Simulation summary

| Crystal | Space group | Case | Theory | ΔH_f [eV/atom] | expt. |
|---|---|---|---|---|---|
| BiGa17O42As6 | P1 | - | r2SCANh | -1.81 | - |
| Pd5V4 | I4/mmm | - | r2SCAN | -0.24 | - |
| AlZr2Ge | P2_1/m | - | r2SCAN | -0.76 | - |
| tetracalcium trialuminate | I-43m | - | HSE06 | -3.14 | - |
| magnesium niobate | P4_2/mnm | no spin | r2SCAN+rVV10 | -3.00 | MgNb2O6 (Pbcn): formation enthalpy -2576 kJ/mol (powder, DSC heat of reaction of MgO with Nb2O5) |
| CaCu2Ga2 | I4/mmm | - | r2SCAN | -0.30 | - |
| Ta6LiO15 | Pmc2_1 | - | r2SCAN | -2.95 | - |
| CoHf2P | P2_1/m | - | PBEsol | -0.99 | - |
| PbCs2Br6 | Fm-3m | - | r2SCAN+rVV10 | -1.32 | - |
| Zr2SiAs3 | P-4m2 | - | r2SCAN | -0.90 | - |
| HgY2Te | Cmcm | - | r2SCAN+rVV10 | -1.11 | - |
| TiNi24Sr23O72 | P1 | - | r2SCAN+U | -1.86 | - |
| Ga5Rh3Ho2 | Ibam | - | r2SCAN | -0.88 | - |
| Sn8Cd7Cu16CaS32 | I-42m | - | r2SCANh | -0.60 | - |
| Sn2Mo | P6_222 | - | r2SCAN | 0.06 | - |
| NiLa2P | Cmcm | - | r2SCAN | -1.01 | - |
| Bi2SeS2 | Pnma | - | r2SCAN+rVV10 | -0.44 | - |
| Ga3Pd4Sm2 | Cmce | - | r2SCAN | -0.87 | - |
| Zr3GeN | Cmcm | - | r2SCAN | -1.31 | - |
| gadolinium oxyhydride | Pnma | - | r2SCAN | -2.40 | - |
| Hf4Sc3N8 | C2/m | - | r2SCAN | -1.96 | - |
| Al4NiY | Cmcm | - | r2SCAN | -0.58 | formation enthalpy -327 kJ/mol (high-temperature direct synthesis calorimetry) |
| Mo2PbTl2O8 | R-3m | - | r2SCAN+rVV10 | -1.81 | - |
| Zn2Hg3Cu10Pb5S20 | C2 | - | r2SCAN | -0.36 | - |
| AuCa2N | Cmcm | - | r2SCAN+rVV10 | -0.94 | - |
| trigonal GST-147 | P-3m1 | - | HSE06+D3 | -0.12 | formation enthalpy -0.11687 eV/atom (layered tetradymite-like, 298 K, silver-saturated, extrapolated from 455-505 K, EMF of galvanic cells) |
| Ti3ScN4 | Cmmm | - | r2SCAN | -2.00 | - |
| OsReV2 | Fm-3m | - | r2SCAN | -0.40 | - |
| NbGe2 | P6222 | no spin | r2SCAN | -0.33 | NbGe2 (P6222): formation enthalpy -20.8 kcal/mol, or -0.301 eV/atom (298 K) |
| AlPdLi2 | F-43m | - | r2SCAN | -0.51 | - |
| SnInSrH | P3m1 | - | r2SCAN+rVV10 | -0.51 | - |
| alpha-strontium aluminate | - | - | r2SCAN | -3.34 | formation enthalpy -2325 kJ/mol (298 K, Barin's thermochemical tables) |